Simulation summary

MgZnTe2 (P3m1), (11-20) surface, 6.7 Å film
functional: DFT (PBE)
ionization energy: 5.6 eV

ZnGa2O4 (zinc gallate) (I41/amd)
functional: DFT (PBE)
lattice constant a: 5.986 Å
lattice constant c: 8.461 Å

ordered Cd0.5Mg0.5Al1.5Ga0.5O4 (R3m)
functional: r2SCAN+D3(BJ)
remark: doubtful: it includes the strain energy of another functional's geometry
energy of mixing from CdMgGa4O8 and CdMgAl4O8 in the F-43m structure: 3.696 meV/atom

CoAgAl (I4mm), (100)-oriented surface, d_slab = 7.3 Å
functional: DFT (PBE)
work function: 4.0 eV

hexagonal molybdenum ditelluride
functional: DFT (LDA)
volume: 24 Å³ per atom
experiment: volume = 24.96 Å³/atom (diffraction)

ScAl3N4 (Cm), (010) surface, 8.1 Å film
functional: DFT (LDA)
remark: doubtful: it includes the strain energy of another functional's geometry
surface energy: 2.0 J/m²

PdNiSi2 (P21/m)
functional: DFT (PBE)
density of states within about 0.4 eV of the Fermi level: 0.322 states/eV per atom

RuNiPtAl3 (C2/m)
functional: SCAN
remark: doubtful: it includes the strain energy of another functional's geometry
formation energy: -1.0 eV per atom

VW (Cmmm), (010)-oriented surface, d_slab = 6.6 Å
functional: DFT (LDA)
remark: doubtful: it includes the strain energy of another functional's geometry
surface energy: 3.4 J/m²

Lu2Si4TaNbO16 (P-4m2)
functional: DFT (PBEsol)
hole mass (harmonic mean over directions): 2.362 m_e
shear modulus (Hill average): 105.1 GPa
Young's modulus (Hill average): 272.5 GPa
energy of mixing from LuSi2NbO8 and LuSi2TaO8 in the I-4m2 structure: -0.002 meV/atom
Poisson's ratio (Hill average): 0.297
longitudinal speed of sound in a polycrystal: 7.537 km/s

In6As5N (P31m), Al dopant on an In site (site 2 of 3), on 1 of 18 sublattice sites
functional: LAK
calculated gap between filled and empty levels: 0.000 eV

VNbC2 (P-6m2), N dopant on a C site, on 1 of 18 sublattice sites
functional: MACE-MPA-0 (machine-learned potential)
substitution energy: -1.2 eV

ordered Sn0.5Si0.5O2 (Cmmm), (010)-oriented surface, d_slab = 9.7 Å
functional: DFT (PBEsol)
ionization energy: 7.0 eV

AgCuAl2, (110) film, about 8 Å thick, with Pd for the outermost Ag
functional: DFT (PBE)
calculated band gap: 0.0 eV

Ti5Si3C (P63/mcm), Zr dopant on a Ti site (8-fold site), on 1 of 20 sublattice sites
functional: DFT (PBEsol)
substitution energy: 0.6 eV

Sb2Se2Te (R3m), two-dimensional (2D) nanosheet, 1 layer thick
functional: DFT (LDA)
remark: doubtful
ionization energy: 5.7 eV

SrCdSnH2 (P3m1)
functional: DFT (r2SCAN)
remark: doubtful
elastic constant C44: 26.38 GPa
Poisson's ratio (Hill average): 0.239
longitudinal speed of sound in a polycrystal: 3.603 km/s
transverse speed of sound in a polycrystal: 2.110 km/s
elastic Debye temperature: 259.4 K

WSSe (R3m), two-dimensional (2D) nanosheet, 1 layer thick
functional: WC
remark: doubtful
hole mass (harmonic mean over directions): 0.490 m_e

GaP, (110) film, about 10 Å thick, with As for the outermost P
functional: DFT (PBEsol)
mean distance to the nearest neighbour: 2.348 Å
height between the outermost atoms: 8.386 Å
distance from a replaced site to the nearest atom of the rest of the film: 2.392 Å

CuPt-ordered In0.5Ga0.5P, S dopant on a P site (next to 1 P), on 1 of 14 sublattice sites
functional: PET-OMAD-S+D3(BJ) (machine-learned potential)
substitution energy: -0.5 eV

Ta3Mo2 (Fmmm), (010)-oriented surface, d_slab = 9.2 Å
functional: EAM (force field)
surface energy: 2.1 J/m²

ordered Zr0.5Ti0.5Si2 (P21/m), (010)-oriented surface, d_slab = 7.3 Å
functional: DFT (PBE)
mean distance to the nearest neighbour: 2.490 Å
distance between the film's outermost nuclei: 5.665 Å
shortest distance between two atoms: 2.381 Å

Tl3VSeS3 (R3m)
functional: TPSS
remark: doubtful: it includes the strain energy of another functional's geometry
formation energy: -0.6 eV per atom

Zn6S4SeTe (P3m1), neutral Zn vacancy (site 3 of 6), 36-site supercell
functional: DFT (PBEsol)
calculated widest gap near the Fermi level: 0.924 eV
calculated gap between filled and empty levels: 0.000 eV

ordered Ga0.5Al0.5N (P3m1)
functional: HSEsol
calculated widest gap near the Fermi level: 4.102 eV
calculated gap between filled and empty levels: 4.102 eV

CdSnF6 (R-3), In substituting for Cd, 1 in 4
functional: DFT (r2SCAN)
lattice constant c: 15.00 Å
mean distance from the doped site to its 6 nearest neighbours: 2.143 Å

SrAgAs (P63/mmc), (11-20) surface, 4.4 Å film
functional: DFT (LDA)
electron affinity: 3.5 eV

GaAs (gallium arsenide), (110)-cut slab, thickness t ≈ 10 Å
functional: HSE06@PBE
ionization energy: 5.3 eV

LiBeBO3 (P-1), (010)-oriented surface, d_slab = 4.0 Å
functional: HSE06@PBE
calculated band gap: 6.0 eV

CuInSeS (Cc), (010)-oriented surface, d_slab = 8.0 Å
functional: PET-OMat-S (machine-learned potential)
surface energy: 0.3 J/m²

InGaAlP3 (P3m1), (11-20)-oriented surface, d_slab = 5.9 Å
functional: DFT (PBEsol)
calculated band gap: 0.5 eV

ordered GeSe0.5Te0.5 (Cm), neutral Se-on-Te antisite defect (site 1 of 3), 36-atom supercell, referenced to the pure elements
functional: DFT (r2SCAN)
formation energy: -0.3 eV